{"compound": "tetragonal tungsten bronze Nb5Ba3O15", "method": "r2SCAN", "mass density [g/cm3]": 5.82, "energy relative to the most stable decomposition products [meV per atom]": 1, "atomization energy per atom [eV/atom]": 6.64, "DOS at the Fermi level [per eV per atom]": 0.11}
{"compound": "NbWO5", "space_group": "C2/c", "system": "(11-2) surface, another cut", "method": "r2SCAN", "work function [eV]": 4.91}
{"compound": "Pt7Er", "space_group": "Fm-3m", "method": "r2SCAN", "cell volume per atom [Å³/atom]": 16.1}
{"compound": "AlNiGe", "space_group": "F-43m", "system": "(331) facet, spin-paired calculation", "method": "r2SCAN+rVV10", "surface energy γ [J/m^2]": 1.76}
{"compound": "ScBiO4", "space_group": "I41md", "method": "r2SCAN+rVV10", "formation enthalpy [eV/atom]": -2.18}
{"compound": "2H-MoS2", "space_group": "P63/mmc", "method": "r2SCAN+D4", "bulk modulus B0 [GPa]": 55, "experiment": "bulk modulus = 53.4 GPa (powder, energy-dispersive synchrotron XRD in a diamond anvil cell)"}
{"compound": "MgSrP2O7", "space_group": "P21/c", "system": "(001) facet", "method": "r2SCAN", "surface energy γ [J/m^2]": 0.92}
{"compound": "Sc3SbSe2", "space_group": "C2/c", "method": "the RPA on formation and cohesion (on r2SCAN's orbitals)", "formation energy from exact exchange plus RPA correlation (EXX+RPA) [eV/atom]": -1.51, "E_coh (RPA) [eV/atom]": 4.73}
{"compound": "GaBa3N3", "space_group": "P63/m", "method": "r2SCAN+rVV10", "formation enthalpy [eV/atom]": -0.76}
{"compound": "Ni5Mn2Ge", "space_group": "P4/mmm", "method": "r2SCAN", "total magnetic moment per atom [μB/atom]": 0.04}
{"compound": "Cu2C3S3", "space_group": "P-1", "method": "r2SCAN", "cell volume per atom [Å³/atom]": 14.7}
{"compound": "AlPtMgLi", "space_group": "F-43m", "method": "PBEsol", "bulk modulus B0 [GPa]": 102}
{"compound": "In24Al7SbP32", "space_group": "P-43m", "method": "HSEsol", "calculated energy gap [eV]": 0.77}
{"compound": "WNb3Se8", "space_group": "P63/mmc", "system": "(0001) facet", "method": "r2SCAN+rVV10", "work function [eV]": 5.74}
{"compound": "Ag2CdAlTe4", "space_group": "I-42m", "system": "no spin", "method": "r2SCAN+rVV10", "calculated energy gap [eV]": 0.00}
{"compound": "HoGeSi", "space_group": "Cmcm", "system": "(041) facet", "method": "r2SCAN", "work function [eV]": 4.32}
{"compound": "IrLa16Si11", "space_group": "P-4", "system": "(112) facet", "method": "r2SCAN", "surface energy γ [J/m^2]": 0.96}
{"compound": "RhTa3", "space_group": "Pm-3n", "system": "(221) facet", "method": "PBEsol", "surface energy γ [J/m^2]": 3.11}
{"compound": "ZnI2O6", "space_group": "P21", "method": "HSE06", "smallest vertical energy difference, up to 5 eV, between the electron band and the next band near the conduction band edge in HSE06 [eV]": 0.10}
{"compound": "TiZr5N6", "space_group": "C2/m", "system": "single hafnium impurity atom", "method": "r2SCAN", "E_sol(Hf) [eV]": -3.13, "enthalpy of solution of Hf at saturation [eV]": -0.19, "Hf solute misfit volume ΔV [Å3]": 3.8}
{"compound": "SnAu6Pd12", "space_group": "R-3", "system": "(32-51) facet", "method": "r2SCAN", "surface energy γ [J/m^2]": 1.30}
{"compound": "Ru4V3Si", "space_group": "R-3m", "system": "(11-20) facet, slab: large", "method": "RPBE", "CO adsorption energy (RPBE) [eV]": -1.729}
{"compound": "LiBeBO3", "space_group": "P21/c", "method": "r2SCAN+rVV10", "cell volume per atom [Å³/atom]": 8.1, "experiment": "LiBeBO3 (P-1): volume = 8.54 Å³/atom (293 K, diffraction)"}
{"compound": "In2CaO4", "space_group": "Fd-3m", "method": "r2SCAN+rVV10, averaged at 300 K", "average hole effective mass [mₑ]": 3.26}